Q: What does PET-OMAD-S (machine-learned potential) give for ZrSi₂Ge₃ in Cm, #8?
A: The incompressibility is 75 GPa.

Task: estimate the PET-MAD-S 1.6 (machine-learned potential) result for Pb2SSe in R-3m (on the lattice of Sn2SSe).
Answer: incompressibility 71 GPa

Q: What does LDA give for diamond-cubic germanium in Fd-3m, #227?
A: The incompressibility is 73 GPa.
Measurements on Ge (Fd-3m) find a bulk modulus of 75 GPa (diamond, single crystal, adiabatic).

Task: estimate the PBE result for NaCl-type lithium bromide.
Answer: incompressibility 26 GPa
In the lab, it shows a bulk modulus of 23.8 GPa.

Task: estimate the MEAM (force field) result for MnFe₂Co₂Ni₇ in Pmmm, #47.
Answer: incompressibility 188 GPa

Q: What does r²SCAN give for L12 VPt₃?
A: The incompressibility is 251 GPa.

Q: What does PBEsol give for Al₄PAs₂Sb in Pmm2, #25?
A: The incompressibility is 70 GPa.

Q: What does MACE-MPA-0 (machine-learned potential) give for InBSb₂ in R3m, #160?
A: The incompressibility is 39 GPa.

Q: What does PET-OMat-S (machine-learned potential) give for Sr3CoFe2O6 in P4/mmm?
A: The incompressibility is 92 GPa.

Q: What does PET-MAD-S 1.6 (machine-learned potential) give for copper gallium telluride (CuGaTe₂) in R3m, #160?
A: The incompressibility is 50 GPa.
When CuGaTe2 (chalcopyrite, I-42d) is measured, the bulk modulus is 44 GPa.

Q: What does vdW-DF-cx give for tellurium (Te) in Pm-3m, #221?
A: The incompressibility is 54 GPa.
Experimentally, Te (P3221) has a bulk modulus of 19 GPa.

Q: What does PBEsol give for Ga₃PAs₂ in Imm2, #44 (constrained to the In₃PAs₂ lattice)?
A: The incompressibility is 20 GPa.

Task: estimate the Stillinger-Weber (force field) result for Hg₃Zn₂Se₂Te₃ in R3m, #160.
Answer: incompressibility 50 GPa

Q: What does PET-OMat-S (machine-learned potential) give for MnCdC₂O₆ in R-3, #148 (constrained to the MnFeC₂O₆ lattice)?
A: The incompressibility is 139 GPa.

Task: estimate the PBEsol result for cubic perovskite lead titanium oxide (initialized in Pm-3m symmetry).
Answer: incompressibility 190 GPa
Measurements on PbTiO3 (tetragonal perovskite, P4mm) find a bulk modulus of 85.7 GPa (X-ray diffraction).

Task: estimate the PET-MAD-S 1.6 (machine-learned potential) result for γ-CuTi-type ZrAg.
Answer: incompressibility 100 GPa

Q: What does MACE-MPA-0 (machine-learned potential) give for W in Im-3m?
A: The incompressibility is 368 GPa.
When W (Im-3m) is measured, the bulk modulus is 323.2 GPa (300 K).

Task: estimate the PET-OMat-S (machine-learned potential) result for Ba3PbMn4O12 in P-3m1 (remark: not the ground state).
Answer: incompressibility 109 GPa

Q: What does PET-MAD-S 1.6 (machine-learned potential) give for CsCl-type potassium iodide?
A: The incompressibility is 15 GPa.
Measurements on KI (Pm-3m) find a bulk modulus of 10.1 GPa (CsCl structure, high-pressure phase, equation-of-state fit extrapolated to zero pressure, high-pressure X-ray diffraction).

Q: What does MACE-MPA-0 (machine-learned potential) give for SrAlSn in P6₃/mmc, #194?
A: The incompressibility is 43 GPa.

Q: What does MACE-MPA-0 (machine-learned potential) give for MgPbO3 in R3c?
A: The incompressibility is 122 GPa.

Q: What does GFN1-xTB (tight binding) give for WMo₂ReS₈ in Pmm2, #25 (remark: doubtful: it relaxed to a cell whose proportions differ from the given one's by over 8%)?
A: The incompressibility is 54 GPa.

Task: estimate the PET-OMat-S (machine-learned potential) result for Mo3ZnN in Pm-3m.
Answer: incompressibility 238 GPa

Q: What does r²SCAN give for ordered Sn₀.₅Si₀.₅O₂ in P-42₁m, #113?
A: The incompressibility is 246 GPa.

Task: estimate the SevenNet-0 (machine-learned potential) result for Na₂Li₂OI₂ in I4/mmm, #139.
Answer: incompressibility 21 GPa

Q: What does PBE give for AlB₂P₂Sb in P3m1, #156 (constrained to the AlB₂P₂As lattice)?
A: The incompressibility is 146 GPa.

Q: What does PBE+D3 give for Ba₃SSe₂ in P-6m2, #187?
A: The incompressibility is 42 GPa.

Task: estimate the PET-OMAD-S (machine-learned potential) result for Ta3Al2C3Si2 in R3m.
Answer: incompressibility 178 GPa

Task: estimate the LDA result for ordered InP₀.₅Sb₀.₅ in P4/mmm, #123.
Answer: incompressibility 71 GPa

Task: estimate the PET-OMat-S (machine-learned potential) result for IrNi₃Ge₂Si₂ in Pm, #6.
Answer: incompressibility 157 GPa

Q: What does LDA give for alpha-germanium monotelluride in R3m, #160?
A: The incompressibility is 48 GPa.
Measurements on it find a bulk modulus of 35 GPa (synchrotron powder XRD in a diamond anvil cell).

Task: estimate the rigid-ion Morse (force field) result for SrCaO2 in P-6m2.
Answer: incompressibility 91 GPa